formula & symmetry & system & functional & result & measured \\
\hline
MoCoSi & No. 38 & - & GGA-PBEsol & lattice constant a 7.375 Å; lattice constant b 4.790 Å; lattice constant c 8.136 Å; density 8.457 g/cm³; mean distance to the nearest neighbour 2.397 Å; shortest distance from Mo to its first shell of neighbours 2.653 Å & - \\
L12 LuAl3 & Pm-3m & - & GGA-PBEsol & lattice constant a 4.165 Å; density 5.883 g/cm³; mean distance to the nearest neighbour 2.945 Å; shortest distance from Lu to its first shell of neighbours 2.945 Å; longest distance from Lu to its first shell of neighbours 2.945 Å & a = 4.19 Å \\
ScRuPd & No. 74 & - & GGA-PBE & lattice constant a 4.970 Å; lattice constant b 5.246 Å; lattice constant c 7.806 Å; density 8.240 g/cm³; mean distance to the nearest neighbour 2.689 Å & - \\
CdZnS$_{2}$ & No. 115 & -0.5% biaxial strain in the (110) plane & GGA-PBE & lattice constant a 4.003 Å; lattice constant c 5.717 Å; density 4.386 g/cm³; mean distance to the nearest neighbour 2.420 Å; shortest distance from Zn to its first shell of neighbours 2.377 Å; longest distance from Zn to its first shell of neighbours 2.377 Å & - \\
Sb2WO6 & Aea2 & - & GGA-PBEsol & lattice constant a 5.314 Å; lattice constant b 16.88 Å; lattice constant c 5.420 Å; density 7.149 g/cm³; mean distance to the nearest neighbour 1.938 Å; shortest distance from Sb to its first shell of neighbours 2.045 Å & Sb2WO6 (tungstibite, P21212): density = 6.9 g/cm³ (single crystal) \\
clinopyroxene MgGeO3 & C2/c & at 1.5 GPa & GGA-PBE & lattice constant a 9.704 Å; lattice constant b 9.032 Å; lattice constant c 5.223 Å; density 4.282 g/cm³; mean distance to the nearest neighbour 1.827 Å; shortest distance from Mg to its first shell of neighbours 2.036 Å & MgGeO3 (C2/c): a = 9.604, b = 8.937, c = 5.16 Å (298 K, X-ray powder diffraction, on the paper's own axes); MgGeO3 (ilmenite, R-3) at ambient pressure: density = 4.97 g/cm³ \\
Cu2ZnSiSe4 & I-4 & - & r2SCAN meta-GGA & lattice constant a 5.559 Å; lattice constant c 10.94 Å; density 5.269 g/cm³; mean distance to the nearest neighbour 2.353 Å & Cu2ZnSiSe4 (orthorhombic, Pmn21): density = 5.25 g/cm³ (calculated from lattice parameters) \\
PbZnSSe & No. 156 & - & rev-vdW-DF2 & lattice constant a 3.929 Å; lattice constant c 7.320 Å; density 6.509 g/cm³; mean distance to the nearest neighbour 2.610 Å; shortest distance from Se to its first shell of neighbours 2.844 Å; longest distance from Se to its first shell of neighbours 3.152 Å & - \\
15R-zinc sulfide & - & -1% biaxial strain in the (0001) plane & GGA-PBE & lattice constant a 3.810 Å; lattice constant c 47.50 Å; density 4.064 g/cm³; mean distance to the nearest neighbour 2.344 Å; shortest distance from Zn to its first shell of neighbours 2.344 Å; longest distance from Zn to its first shell of neighbours 2.358 Å & unstrained ZnS (15R, R3m): a = 3.82, c = 46.8 Å (hexagonal axes); unstrained ZnS (hexagonal, P63mc): density = 4.09 g/cm³ \\
AlB$_{3}$N$_{4}$ & No. 187 & at 2 GPa & r2SCAN+D3(BJ) & lattice constant a 2.689 Å; lattice constant c 12.91 Å; density 2.370 g/cm³; mean distance to the nearest neighbour 1.553 Å; shortest distance from B to its first shell of neighbours 1.553 Å; longest distance from B to its first shell of neighbours 1.553 Å & - \\
MnS & R-3m & +2.4% biaxial strain in the (0001) plane & GGA-PBEsol & lattice constant a 3.665 Å; lattice constant c 8.460 Å; density 4.404 g/cm³; mean distance to the nearest neighbour 2.543 Å; shortest distance from S to its first shell of neighbours 2.543 Å; longest distance from S to its first shell of neighbours 2.543 Å & unstrained MnS (α, Fm-3m): density = 3.99 g/cm³ (pycnometry) \\
MnFe$_{6}$Co & No. 123 & - & GGA-PBE & lattice constant a 5.673 Å; lattice constant c 2.827 Å; density 8.194 g/cm³; mean distance to the nearest neighbour 2.450 Å; shortest distance from Co to its first shell of neighbours 2.462 Å; longest distance from Co to its first shell of neighbours 2.462 Å & - \\
K4HgCS & R3m & +2% biaxial strain in the (0001) plane & GGA-PBEsol & lattice constant a 5.480 Å; lattice constant c 24.86 Å; density 3.090 g/cm³; mean distance to the nearest neighbour 2.703 Å; shortest distance from Hg to its first shell of neighbours 1.994 Å; longest distance from Hg to its first shell of neighbours 1.994 Å & - \\
Hf3Ti5Si8 & Pm & +0.5% biaxial strain in the (001) plane & GGA-PBE & lattice constant a 6.733 Å; lattice constant b 3.722 Å; lattice constant c 10.17 Å; density 6.512 g/cm³; mean distance to the nearest neighbour 2.526 Å; shortest distance from Ti to its first shell of neighbours 2.547 Å & - \\
SiGe$_{3}$ & No. 156 & +3% biaxial strain in the (0001) plane & GGA-PBEsol & lattice constant a 4.066 Å; lattice constant c 19.37 Å; density 4.419 g/cm³; mean distance to the nearest neighbour 2.447 Å; shortest distance from Ge to its first shell of neighbours 2.419 Å; longest distance from Ge to its first shell of neighbours 2.485 Å & - \\
GaAl$_{2}$As$_{3}$ & No. 63 & at 6 GPa & GGA-PBE & lattice constant a 4.085 Å; lattice constant c 5.458 Å; density 4.580 g/cm³; mean distance to the nearest neighbour 2.434 Å & - \\
silver indium oxide & No. 166 & at 20 GPa & GGA-PBE & lattice constant a 3.173 Å; lattice constant c 16.68 Å; density 8.725 g/cm³; mean distance to the nearest neighbour 2.235 Å; mean distance from the Ag site to its 6 nearest neighbours 2.452 Å & - \\
Cu$_{2}$GaAlO$_{4}$ & No. 10 & - & GGA-PBE & lattice constant a 5.124 Å; lattice constant b 2.949 Å; lattice constant c 5.990 Å; density 5.507 g/cm³; mean distance to the nearest neighbour 1.900 Å; β of the conventional cell 106.5 ° & - \\
LaYAl$_{2}$O$_{6}$ & No. 155 & +0.5% uniaxial strain along [0001] & GGA-PBE & lattice constant a 5.366 Å; lattice constant c 13.08 Å; density 5.769 g/cm³; mean distance to the nearest neighbour 2.007 Å; shortest distance from Al to its first shell of neighbours 1.912 Å; longest distance from Al to its first shell of neighbours 1.937 Å & - \\
K$_{3}$Fe$_{2}$O$_{4}$ & No. 43 & - & PBE+U & lattice constant a 6.120 Å; lattice constant b 11.60 Å; lattice constant c 17.04 Å & - \\
Li$_{3}$Fe$_{4}$NbO$_{8}$ & No. 12 & - & PBE+U & lattice constant a 10.40 Å; lattice constant b 6.231 Å; lattice constant c 6.244 Å; β of the conventional cell 126.1 ° & - \\
Sr$_{2}$MnS$_{4}$ & No. 139 & +3.6% biaxial strain in the (001) plane & GGA-PBEsol & lattice constant a 4.700 Å; lattice constant c 14.40 Å; density 3.741 g/cm³; mean distance to the nearest neighbour 2.494 Å; shortest distance from Sr to its first shell of neighbours 2.884 Å; longest distance from Sr to its first shell of neighbours 3.341 Å & - \\
HfGeO4 & I41/a & - & GGA-PBE & lattice constant a 4.899 Å; lattice constant c 10.62 Å; density 8.208 g/cm³; mean distance to the nearest neighbour 1.853 Å & a = 4.85, c = 10.5 Å (scheelite) \\
cubic perovskite rubidium lead trichloride & - & at 2 GPa & r2SCAN meta-GGA & lattice constant a 5.519 Å; density 3.942 g/cm³; mean distance to the nearest neighbour 2.988 Å; shortest distance from Cl to its first shell of neighbours 2.759 Å; longest distance from Cl to its first shell of neighbours 2.759 Å; change in volume -6.689 % & - \\